Computed values

[PBE] Co3Ge2NiSi2 [Pm], on the lattice of Pt3NiGe2Si2: density of states within about 0.2 eV of the Fermi level = 0.604 states/eV per atom
[PBE] Ga2In2PSb3 [R3m], on the lattice of In2Ga2AsSb3: density of states within about 0.2 eV of the Fermi level = 0.092 states/eV per atom
[LDA] CuO [P63mc]: density of states within about 0.2 eV of the Fermi level = 1.042 states/eV per atom, mean Fermi velocity = 2.427 10⁵ m/s, shear modulus (Hill average) = 21.94 GPa, Young's modulus (Hill average) = 63.01 GPa, elastic constant C11 = 170.0 GPa, elastic constant C12 = 138.6 GPa; vs experiment: CuO (C2/c): shear modulus = 47 GPa (polycrystal, measured elastic data extrapolated to full density), Young's modulus = 125 GPa (polycrystal, measured elastic data extrapolated to full density)
[PBEsol] W4CoCu [R-3m]: density of states within about 0.2 eV of the Fermi level = 1.074 states/eV per atom, spin polarisation near the Fermi level = -5.37 %, largest spin moment on one atom = 0.662 μB
[WC] CoPt3AgCd3 [P4mm]: density of states within about 0.2 eV of the Fermi level = 0.795 states/eV per atom, spin polarisation near the Fermi level = -56.82 %, largest spin moment on one atom = 1.608 μB
[PBE] B4Nb3 [Immm], -3% biaxial strain in the (001) plane, other dimensions held: density of states within about 0.2 eV of the Fermi level = 0.280 states/eV per atom, energy relative to the unstrained cell = 43.57 meV/atom, mean in-plane stress, positive in tension = -23.48 GPa
[LDA] BNi2 [I4/mcm]: density of states within about 0.2 eV of the Fermi level = 0.600 states/eV per atom
[WC] Co3Mn [Pm-3m] (remark: doubtful): density of states within about 0.2 eV of the Fermi level = 1.885 states/eV per atom, mean Fermi velocity = 2.245 10⁵ m/s
[r²SCAN+SOC] Y4AgHg2In [R-3m]: density of states within about 0.2 eV of the Fermi level = 0.730 states/eV per atom
[PBEsol] C4Si3Ti [Pm], at 3 GPa: density of states within about 0.2 eV of the Fermi level = 0.288 states/eV per atom
[revTPSS] GaGe2ScTe5 [P3m1]: density of states within about 0.2 eV of the Fermi level = 0.358 states/eV per atom
[r²SCAN+D3(BJ)] HgPbO3 [R32] (remark: doubtful): density of states within about 0.2 eV of the Fermi level = 0.092 states/eV per atom
[vdW-DF-cx] NbNiS4 [P-6m2], +2.4% biaxial strain in the (0001) plane: density of states within about 0.2 eV of the Fermi level = 0.532 states/eV per atom, energy relative to the unstrained cell = 11.21 meV/atom, mean in-plane stress, positive in tension = 4.416 GPa
[PBE] HfN5Nb2Ta2 [I4mm], -0.75% biaxial strain in the (001) plane (remark: doubtful): density of states within about 0.2 eV of the Fermi level = 0.347 states/eV per atom, energy relative to the unstrained cell = 2.978 meV/atom
[LDA] Mn2PBr [P3m1], on the lattice of Mn2PI (remark: doubtful): density of states within about 0.2 eV of the Fermi level = 0.351 states/eV per atom
[PBE] V3Mn3Pb2 [Pm], on the lattice of V3Mn3Sn2 (remark: doubtful): density of states within about 0.2 eV of the Fermi level = 0.763 states/eV per atom, spin polarisation near the Fermi level = 12.77 %, largest spin moment on one atom = 1.848 μB
[PBE] Al3Co [Pm-3m]: density of states within about 0.2 eV of the Fermi level = 0.387 states/eV per atom, shear modulus (Hill average) = 59.36 GPa, Young's modulus (Hill average) = 153.8 GPa, elastic constant C11 = 200.3 GPa, elastic constant C12 = 88.08 GPa, elastic constant C44 = 61.64 GPa
[MS2] In2LiRh [Fm-3m]: density of states within about 0.2 eV of the Fermi level = 0.378 states/eV per atom, mean Fermi velocity = 8.946 10⁵ m/s
[WC] Pd4Ni3 [R-3m], +3% biaxial strain in the (0001) plane: density of states within about 0.2 eV of the Fermi level = 1.595 states/eV per atom, spin polarisation near the Fermi level = -73.20 %, largest spin moment on one atom = 0.918 μB
[PBE] As4GeNa2Zn3 [C222] (remark: doubtful): density of states within about 0.2 eV of the Fermi level = 0.138 states/eV per atom
[LDA (VWN)] fct FePt, +1% biaxial strain in the (001) plane: density of states within about 0.2 eV of the Fermi level = 0.701 states/eV per atom, mean Fermi velocity = 4.790 10⁵ m/s, spin polarisation near the Fermi level = -33.35 %, largest spin moment on one atom = 2.847 μB; vs experiment: FePt (P4/mmm): ordered moment = 2.8 μB (for Fe, by neutron diffraction, on a bulk sample)
[PBEsol] Ge3Pt3RuSi [Pm]: density of states within about 0.2 eV of the Fermi level = 0.208 states/eV per atom
[rSCAN] Ge3S2SeTe3, two-dimensional (2D) nanosheet: density of states within about 0.2 eV of the Fermi level = 0.462 states/eV per atom
[PBE] BiClHg2 [R3m], at 0.5 GPa: density of states within about 0.2 eV of the Fermi level = 0.200 states/eV per atom
[LDA] MnO6RuV2 [R3]: density of states within about 0.2 eV of the Fermi level = 0.721 states/eV per atom, spin polarisation near the Fermi level = 68.90 %, largest spin moment on one atom = 3.713 μB
[RPBE] Ge2Si2TiW [C2]: density of states within about 0.2 eV of the Fermi level = 0.349 states/eV per atom
[LDA (VWN)] OZr3 [P6322], +1.5% biaxial strain in the (10-10) plane (remark: doubtful: the average over energy may be far from the value at the Fermi level itself, and can even change the other way): density of states within about 0.2 eV of the Fermi level = 0.750 states/eV per atom
[PBE] Sn2Si3 [Imm2], +2.25% shear strain between [100] and [001]: density of states within about 0.2 eV of the Fermi level = 0.075 states/eV per atom, energy relative to the unstrained cell = 1.862 meV/atom, shear stress = 1.003 GPa
[BLYP] PtSi2Ti [P4/mmm], on the lattice of TiNiSi2: density of states within about 0.2 eV of the Fermi level = 0.590 states/eV per atom, mean Fermi velocity = 4.229 10⁵ m/s
[PBE] MoN2Nb [Pmm2], -3.6% biaxial strain in the (001) plane, other dimensions held: density of states within about 0.2 eV of the Fermi level = 0.361 states/eV per atom, energy relative to the unstrained cell = 80.04 meV/atom, mean in-plane stress, positive in tension = -36.75 GPa
[PBE+D3(BJ)] GaIn2S2Se2 [P3m1], at 4 GPa: density of states within about 0.2 eV of the Fermi level = 0.457 states/eV per atom
[PBE] W4Ag [I4/m]: density of states within about 0.2 eV of the Fermi level = 0.796 states/eV per atom, Drude plasma energy (mean over directions) = 4.490 eV, Drude plasma energy (in the basal plane) = 4.175 eV, Drude plasma energy (along c) = 5.062 eV, resistivity times mean free path, ρλ (mean over directions) = 10.40 10⁻¹⁶ Ω m², resistivity times mean free path, ρλ (in the basal plane) = 12.12 10⁻¹⁶ Ω m²